Computed values

We ran r2SCAN meta-GGA on InGaPAs (space group Pmm2) and found that its theoretical smallest direct gap is 0.788 eV.
We ran PBEsol0 on ordered In₀.₇₅Al₀.₂₅P₀.₅As₀.₅ (space group C2) and found that its theoretical smallest direct gap is 1.849 eV.
We ran PW91 on O2 Ti1 (space group Pnma) and found that its theoretical smallest direct gap is 3.170 eV. Experimentally, O2 Ti1 (anatase, I41/amd) has a smallest direct gap of 3.5 eV.
When a two-dimensional (2D) nanosheet of S4 Sn1 Zr1 (in-plane strain: -0.5%, biaxial) is calculated with DFT-LDA (remark: doubtful: the gap is so narrow that the bands may be crossed or inverted), the theoretical smallest direct gap is 0.749 eV.
When Cs2 F6 Ga1 Rb1 (space group Fm3̄m) is calculated with HSE06 hybrid DFT, the theoretical smallest direct gap is 8.033 eV.
When Sr2HfSnO6 (space group C2/m) (+1% biaxial strain in the (001) plane) is calculated with AM05, the theoretical smallest direct gap is 4.058 eV.
We ran r2SCAN meta-GGA on wurtzite ZnSe (space group P6₃mc) and found that its theoretical smallest direct gap is 1.915 eV. Measurements on it find a band gap of 2.83 eV (wurtzite).
When PbSrHf2O6 (space group P4/mmm) is calculated with r2SCAN meta-GGA, the theoretical smallest direct gap is 3.802 eV.
When Cs2LiLuCl6 (space group Fm-3m) (at 1.5 GPa) is calculated with HSE03, the theoretical smallest direct gap is 6.397 eV.
When O8 Sc1 Si2 Ta1 (space group I4̄m2) (-0.75% (110) biaxial strain) is calculated with GGA-PBEsol, the theoretical smallest direct gap is 3.956 eV.
We ran HSE06@PBE on defect chalcopyrite HgAl2Se4 (space group I-4) (+3% biaxial strain in the (110) plane) and found that its theoretical smallest direct gap is 2.169 eV.
When N2 Sr1 Zn2 (space group P3̄m1) is calculated with AM05, the theoretical smallest direct gap is 0.644 eV. In experiments on it, the band gap is 1.6 eV (powder).
When ordered Cd₀.₅Zn₀.₅S (space group R3m) is calculated with HSE06@PBE, the theoretical smallest direct gap is 2.392 eV.
When As1 F6 Li1 (space group R3̄) (+3% (101̄0) biaxial strain) is calculated with GGA-PBE, the theoretical smallest direct gap is 4.909 eV.
When Al2 Lu1 O6 Y1 (space group P4/mmm) is calculated with LAK, the theoretical smallest direct gap is 4.278 eV.
When ordered Sc₀.₅Al₀.₅N (space group P4/mmm) (+1% (110) biaxial strain) is calculated with DFT-LDA, the theoretical smallest direct gap is 0.620 eV.
We ran LAK on ordered Hf₀.₅Ti₀.₅Se₂ (space group Cmmm) (+4.5% [100] uniaxial strain) (remark: doubtful: the gap is so narrow that the bands may be crossed or inverted) and found that its theoretical smallest direct gap is 0.148 eV.
We ran GW (G₀W₀@PBE) on Bi1 F1 O1 (space group R3̄m) (-2.4% (0001) biaxial strain) and found that its theoretical smallest direct gap is 4.230 eV. When unstrained Bi1 F1 O1 (matlockite (PbFCl) type, P4/nmm) is measured, the band gap is 3.6 eV.
We ran HSE06 hybrid DFT on cubic Ag2O (space group Pn-3m) and found that its theoretical smallest direct gap is 1.111 eV. As measured, it has a band gap of 1.2 eV.
When F4 Te1 (space group P2₁2₁2₁) (+3% shear deformation between [001] and [010]) is calculated with HSE06@PBE, the theoretical smallest direct gap is 5.213 eV.
When Hf1 O2 (space group P4₂/nmc) (-0.5% (001) biaxial strain) is calculated with SCAN, the theoretical smallest direct gap is 5.371 eV. Experiment gives unstrained Hf1 O2 (monoclinic, P21/c) a smallest direct gap of 5.61 eV (powder, 300 K, diffuse reflectance).
We ran HSE06@PBE on hexagonal La2O2S (space group P-3m1) (+4.5% shear strain between [11-20] and [1-100]) and found that its theoretical smallest direct gap is 4.720 eV.
We ran rSCAN on FeSi-type RuSi (space group P213) (-3% uniaxial strain along [111]) and found that its theoretical smallest direct gap is 0.341 eV. As measured, unstrained RuSi (P213) has a band gap of 0.31 eV (activated resistivity).
We ran GGA-PBE on O3 Tl1 Y1 (space group R32) and found that its theoretical smallest direct gap is 1.280 eV.